Calculated properties

Task: estimate the DFT-HSE06 result for I substituting for S (next to 3 Ge) in SnGe6S3Te4 in Cm (1 in 6).
Answer: calculated widest gap near the Fermi level 0.257 eV and calculated gap between filled and empty levels 0.000 eV

Q: What does DFT-HSE06 give for a V_{Ge}^0 center in SnAl2Sr3Ge in #44 (35-atom supercell, referenced to the pure elements) (remark: doubtful: it includes the strain energy of another functional's geometry)?
A: The defect formation energy is 2.63 eV.

Task: estimate the DFT-PBEsol result for Y substituting for La (next to 1 Ga and 7 Zn) in La4Zn3Ga in R-3m (1 in 16).
Answer: density of states within about 0.4 eV of the Fermi level 0.908 states/eV per atom

Task: estimate the vdW-DF3-opt1 result for Ruddlesden-Popper Cd2Rb3Cl7(100) surface (7.8 Å thick film).
Answer: ionization energy 6.12 eV

Task: estimate the r2SCAN+SOC result for Mo6W5Ta(001) surface in #71 (13.4 Å thick film) (remark: doubtful: it includes the strain energy of another functional's geometry).
Answer: surface energy 3.28 J/m2

Task: estimate the r2SCAN+SOC result for a V_{Mo}^0 center (site 1 of 2) in Pt2Mo5Nb in #115 (calculated in a cell of 32 atoms).
Answer: density of states within about 0.4 eV of the Fermi level 0.989 states/eV per atom

Q: What does MACE-MPA-0 (machine-learned potential) give for InHf2 in #11?
A: The shear modulus (Hill average) is 50.35 GPa, the Young's modulus (Hill average) is 131.2 GPa, the Poisson's ratio (Hill average) is 0.303, the longitudinal speed of sound in a polycrystal is 3.860 km/s, the transverse speed of sound in a polycrystal is 2.051 km/s and the elastic Debye temperature is 244.2 K.

Task: estimate the AM05 result for an In_{Pd} center (next to 3 Al and 8 Mg) in AlGaPd2Mg4 in #187 (1 out of 8) (remark: doubtful: it includes the strain energy of another functional's geometry).
Answer: substitution energy 2.13 eV

Measurements on Pb2FeTaO6 (alloy, R3m) find an ordered moment of 3.08 μB (for Fe, 10 K, neutron powder diffraction).
Task: estimate the DFT-PBEsol result for lead ferrotantalate in #38 (remark: not the ground state; doubtful: the moment doesn't fit the electron count, so bands are partly filled on this k-mesh).
Answer: density of states within about 0.4 eV of the Fermi level 0.257 states/eV per atom, spin polarisation near the Fermi level -45.88 % and largest spin moment on one atom 3.229 μB

Task: estimate the DFT (LDA) result for a Cd_{Ga} center in Ga3In2NiY3 in #157 (1 out of 9).
Answer: density of states within about 0.4 eV of the Fermi level 0.423 states/eV per atom

Q: What does DFT-HSE06 give for Sc2Sr2BaO6 in #139?
A: The calculated widest gap near the Fermi level is 3.381 eV and the calculated gap between filled and empty levels is 3.381 eV.

Q: What does HSE12s give for NiPtFe4(110) surface in #47 (4.2 Å thick film)?
A: The calculated band gap is 0.00 eV.